Simulation summary

## HfScW2Mo2 (space group Imm2)
GGA-PBEsol results
density: 12.21 g/cm^3
mean nearest-neighbour distance: 2.802 Å
length of lattice vector a: 5.289 Å
lattice constant b: 5.350 Å
cell length c: 7.525 Å
mean bond length between the Sc site and its 16 nearest neighbours: 3.154 Å

## CsCl-type PdLi (space group Pm-3m)
GGA-PBEsol results
density: 7.414 g/cm^3
mean nearest-neighbour distance: 2.545 Å
length of lattice vector a: 2.939 Å
minimum pair distance r_min around Pd sites: 2.545 Å
expt.: a = 2.986 Å (diffraction)

## GST-124 (space group R3m)
rVV10 results
density: 5.986 g/cm^3
mean nearest-neighbour distance: 3.029 Å
length of lattice vector a: 4.355 Å
cell length c: 41.89 Å
mean bond length between the Sb site and its 6 nearest neighbours: 3.146 Å
expt.: GeSb2Te4 (stable, layered, R-3m): density = 6.467 g/cm³ (calculated from lattice parameters)

## Ga3PAs2 (space group P3m1)
GGA-PBEsol results
density: 4.955 g/cm^3
mean nearest-neighbour distance: 2.400 Å
length of lattice vector a: 3.950 Å
cell length c: 9.673 Å
mean bond length between the Ga site and its 4 nearest neighbours: 2.419 Å

## B1 yttrium(III) nitride, under uniaxial strain of -3% in the [110] direction
GGA-PBEsol results
density: 6.076 g/cm^3
mean nearest-neighbour distance: 2.401 Å
shortest N–neighbor distance in the first coordination shell: 2.401 Å
longest center-to-vertex distance in the N coordination polyhedron: 2.441 Å
average lateral strain: 0.624 %
expt.: unstrained YN (Fm-3m): density = 5.89 g/cm³ (X-ray density)

## TiGeO4 (space group P-4m2)
GGA-PBE results
density: 4.981 g/cm^3
mean nearest-neighbour distance: 1.857 Å
length of lattice vector a: 3.313 Å
cell length c: 5.604 Å
mean bond length between the Ti site and its 4 nearest neighbours: 1.857 Å

## stishovite (silicon(IV) oxide) (space group P42/mnm)
GGA-PBE results
density: 4.133 g/cm^3
mean nearest-neighbour distance: 1.775 Å
length of lattice vector a: 4.234 Å
cell length c: 2.693 Å
mean bond length between the Si site and its 6 nearest neighbours: 1.796 Å
expt.: density = 4.289 g/cm³ (stishovite), a = 4.178 Å (stishovite, 296 K, X-ray diffraction)

## W4AlS8 (tungsten aluminum sulfide) (space group F-43m)
GGA-PBEsol results
density: 7.495 g/cm^3
mean nearest-neighbour distance: 2.320 Å
length of lattice vector a: 9.665 Å
mean bond length between the W site and its 9 nearest neighbours: 2.576 Å